First-principles data

According to B3LYP, SnTi₁₆Pb₇O₄₈ in C2/m has a heat of formation of -2.5 eV atom⁻¹.
According to r2SCAN, monazite LaPO₄ has a heat of formation of -3.3 eV atom⁻¹. Experimentally, LaPO4 (P21/c) has a formation enthalpy of -1912.5 kJ/mol, or -3.3036 eV/atom (monoclinic, 298 K).
According to r2SCAN, Ba2LuO4 in I4/mmm has a heat of formation of -3.0 eV atom⁻¹.
According to r2SCAN, L21 GaMnNi₂ has a heat of formation of -0.4 eV atom⁻¹. Measurements on it find a formation enthalpy of -119.2 kJ/mol, or -0.3089 eV/atom (298 K, direct reaction calorimetry).
At the r2SCAN level, Ti₆Bi₇PrO₂₄ in P1 shows a heat of formation of -2.5 eV atom⁻¹.
At the vdW-DF3-opt2 level, SnTe in Pnma shows a heat of formation of -0.3 eV atom⁻¹. Experimentally, SnTe (cubic, Fm-3m) has a formation enthalpy of -61.1 kJ/mol.
At the HSE06 level, ordered Mg₀.₄Cd₀.₆Se in I-4m2 shows a heat of formation of -1.0 eV atom⁻¹.
At the r2SCAN level, Hf₅Al₂N₃ in R-3m shows a heat of formation of -1.3 eV atom⁻¹.